Simulation summary

monoclinic Pb2Sn8Se5Te5 (Cm), -0.8% biaxial strain in the (001) plane by LDA => strain energy 0.902 meV/atom, average in-plane normal stress (+ tensile, − compressive) -0.659 GPa
Zn2SSe (P3m1), -0.8% biaxial strain in the (0001) plane by LAK => hole effective mass (harmonic mean over directions) 0.449 mₑ
MgMn6Ga3As3 (P-6m2) by PET-OMat-S (machine-learned potential) => mean atomic volume 14.3 Å3/atom
delafossite ScCuO2 (R-3m) by PBEsol => unit cell dimension a 3.207 Å, lattice parameter c 16.98 Å, calculated density 4.627 g/cm³, mean nearest-neighbor separation 1.890 Å, min. O–1NN distance 1.817 Å, distance from oxygen to the furthest atom in its first coordination sphere 1.817 Å; vs lab value: a = 3.22, c = 17.1 Å (3-layer polytype, powder)
trigonal ordered ZnSe0.5Te0.5 (P3m1), +3% biaxial strain in the (0001) plane, other dimensions held by PBEsol+D3 => lowest zone-centre optic mode frequency (negative when imaginary) 41.75 cm⁻¹
hexagonal TiMo2ReSe8 (P-6m2) by LDA (remark: doubtful) => DOS within ~0.4 eV of EF 0.356 states/eV per atom
cubic CsO4Cl, +2.4% biaxial strain in the (001) plane by PBE0@PBE => calculated Eg (direct) 7.872 eV
orthorhombic ordered Sn0.5Si0.5O2 (Cmmm), +2.4% biaxial strain in the (010) plane by RPBE => mean atomic volume 11.1 Å3/atom
trigonal CuBi2LaSe5 (P3m1), on the lattice of CuBi2InSe5 by PBE => calculated band-gap energy 0.34 eV
RuSi2 (Fm-3m) by optB88-vdW => DOS within ~0.2 eV of EF 0.776 states/eV per atom, mean magnitude of the group velocity on the Fermi surface 5.376 10⁵ m/s
trigonal AlNO4 (P3_121) by SevenNet-0 (machine-learned potential) => mean atomic volume 10.5 Å3/atom
orthorhombic MgHf2O5 (Cmcm) by SevenNet-0 (machine-learned potential) => lowest zone-centre optic mode frequency (negative when imaginary) 62.32 cm⁻¹
Ta6CN2 (P312), -1.6% biaxial strain in the (10-10) plane by BLYP => mean atomic volume 13.8 Å3/atom
tetragonal SmMn2Si2 (I4/mmm), -1% biaxial strain in the (001) plane by PBEsol => strain perpendicular to the (001) plane 0.962 %
trigonal WMoSe3Te (P3m1), -4.5% uniaxial strain along [1-100] by PBE+D3(BJ) => unit cell dimension a 3.231 Å, lattice parameter c 13.07 Å, calculated density 8.817 g/cm³, mean nearest-neighbor separation 2.536 Å, min. W–1NN distance 2.508 Å, distance from tungsten to the furthest atom in its first coordination sphere 2.716 Å
tetragonal Sc2PbSnO6 (P4/mmm) by SevenNet-0 (machine-learned potential) => E_f -1.95 eV per atom
monoclinic ordered Sb2S0.5Te2.5 (Pm) by PET-OMAD-S+D3(BJ) (machine-learned potential) => G_VRH 19.55 GPa, Hill Young's modulus EH 51.17 GPa
WMoSe4 (P-6m2) by rev-vdW-DF2 (remark: without LO-TO splitting) => maximum zone-center phonon frequency (no LO-TO splitting) 343 cm⁻¹
rhombohedral ordered Mg0.8Zn0.2O (R-3m) by SevenNet-0 (machine-learned potential) => G_VRH 80.74 GPa, Hill Young's modulus EH 203.6 GPa, second-order elastic constant C11 264.1 GPa, second-order elastic constant C12 86.57 GPa, second-order elastic constant C13 76.02 GPa, second-order elastic constant C33 271.7 GPa
rhombohedral perovskite potassium niobium oxide by vdW-DF => mean atomic volume 13.8 Å3/atom; vs lab value: KNbO3 (P4mm): volume = 12.98 Å³/atom (diffraction)
orthorhombic ordered Zr0.75Ti0.25Se2 (Amm2) by SevenNet-0 (machine-learned potential) => bulk modulus B0 17 GPa
hexagonal LuFe6Ge3Si3 (P-6m2), +0.8% uniaxial strain along [0001] by PBEsol (remark: doubtful) => strain energy 0.746 meV/atom
orthorhombic MnFePtNi (Pmmm) by PBEsol => DOS within ~0.2 eV of EF 1.055 states/eV per atom, degree of spin polarisation around EF -43.06 %, maximum spin magnetic moment on a single atom 3.291 μB
tetragonal La2RuAlO6 (P4/mmm) by PET-OMat-S (machine-learned potential) => G_VRH 59.44 GPa, Hill Young's modulus EH 161.1 GPa, second-order elastic constant C11 314.7 GPa, second-order elastic constant C12 157.5 GPa, second-order elastic constant C13 91.11 GPa, second-order elastic constant C33 361.1 GPa